Calculated properties

LDA (VWN) predicts that ordered TiGe0.4Si0.6 in P2/m has a density of states within about 0.2 eV of the Fermi level of 0.572 states/eV per atom. DFT-PBEsol predicts that LaOsAl4 in Pmma has a density of states within about 0.4 eV of the Fermi level of 0.417 states/eV per atom. hybrid DFT (HSE06) predicts that copper antimony disulphide (CuSbS2) in Pnma (at a pressure of 3 GPa) has a volume of 19.8 Å³ per atom. In experiments on CuSbS2 (Pnma) at ambient pressure, the volume is 20.69 Å³/atom (diffraction). DFT-PBEsol gives IrNi2AgO6 in R3 a density of states within about 0.2 eV of the Fermi level of 0.719 states/eV per atom, a spin polarisation near the Fermi level of -12.66 % and a largest spin moment on one atom of 1.028 μB. TM predicts that BaGa2GeO6 in R3 (R3 ordering, 33% unlike pairs) (remark: doubtful: it includes the strain energy of another functional's geometry) has a formation energy of -2.09 eV per atom. DFT-PBEsol gives Si5C in Fmmm a volume of 17.9 Å³ per atom. GW (G0W0@r²SCAN) gives Pb3HgS2Se2 in R3m a calculated smallest direct gap of 1.510 eV. DFT-PBEsol gives Au2AsPS8 in P-4 a density of 4.883 g/cm³, a mean distance to the nearest neighbour of 2.190 Å, a lattice constant a of 6.790 Å, a lattice constant c of 5.579 Å and a mean distance from the S site to its first shell of neighbours of 2.157 Å. hybrid DFT (HSE06) predicts that WMn2AlB4 in Pmmm has a calculated band gap of 0.00 eV. r²SCAN+D3(BJ) predicts that cesium monouranate (Cs2UO4) in I4/mmm (+2.25% biaxial (001) strain at constant perpendicular cell length) (remark: without LO-TO splitting) has a highest zone-center phonon of 687 cm⁻¹. hybrid DFT (HSE06) predicts that Mg2PbHg4Se7 in R3m has a lattice constant a of 4.345 Å, a lattice constant c of 76.69 Å, a density of 6.400 g/cm³, a mean distance to the nearest neighbour of 2.655 Å, a shortest distance from Pb to its first shell of neighbours of 2.882 Å and a longest distance from Pb to its first shell of neighbours of 3.146 Å. GW (G0W0@r²SCAN) predicts that W3S2Se2Te2 in P3m1 (P3m1 order with 4% unlike pairs) has a calculated band gap of 0.68 eV. hybrid DFT (HSE06) predicts that InVO4 in Cmcm has a lattice constant a of 5.720 Å, a lattice constant b of 8.582 Å, a lattice constant c of 6.661 Å, a density of 4.668 g/cm³ and a mean distance to the nearest neighbour of 1.766 Å. When it is measured, a = 5.733, b = 8.501, c = 6.559 Å (powder XRD, on the paper's own axes). When InVO4 (phase not stated) is measured, the density is 4.61 g/cm³ (crystalline phase). r²SCAN+D3(BJ) gives 1T-HfTe2 in P-3m1 an elastic constant C13 of 8.42 GPa, an elastic constant C33 of 32.87 GPa, an elastic constant C44 of 13.24 GPa and a Poisson's ratio (Hill average) of 0.190. PBEsol+DMFT predicts that V2Cu3Ni3 in Pmmm (uniaxially strained by +3.6% along [010]) has a largest lasting moment of a d shell in the paramagnet of 2.062 μB and a largest instantaneous moment of a d shell of 2.638 μB. MACE-MPA-0 (machine-learned potential) predicts that HgCoS2 in R-3m (remark: doubtful: it relaxed to a cell whose proportions differ from the given one's by over 8%) has a bulk modulus of 37 GPa. PBE0 predicts that tritantalum pentanitride (Ta3N5) in Cmcm (shear strain of +4.5% between the [001] and [010] directions) has a calculated smallest direct gap of 3.081 eV. SCAN+rVV10 predicts that Sr9Te2SeC9 in P-62m has an electron effective mass of 1.21 electron masses. DFT (r2SCAN) gives Ge2Si11C in Imm2 (+1.6% (100) biaxial strain) a density of states within about 0.4 eV of the Fermi level of 0.042 states/eV per atom, an energy relative to the unstrained cell of 6.592 meV/atom and a mean in-plane stress, positive in tension of 3.459 GPa. MVS predicts that CO2 in P42/mnm (remark: doubtful) has a hole mass (harmonic mean over directions) of 3.101 m_e. DFT (r2SCAN) predicts that ordered Pt2CuIn0.5Ga0.5 in I4/mmm has a lattice constant a of 5.666 Å, a lattice constant c of 7.362 Å, a density of 15.35 g/cm³ and a mean distance to the nearest neighbour of 2.720 Å. hybrid DFT (HSE06) gives Fe2Co5 in Immm a calculated band gap of 0.00 eV. optB86b-vdW predicts that NiAs-type titanium(II) telluride in P63/mmc (at a pressure of 4.5 GPa) has a volume of 20.0 Å³ per atom. Experimentally, TiTe (P63/mmc) at ambient pressure has a volume of 20.34 Å³/atom (diffraction). DFT (r2SCAN) predicts that Ni6GaAl5 in Cmmm has a calculated band gap of 0.00 eV.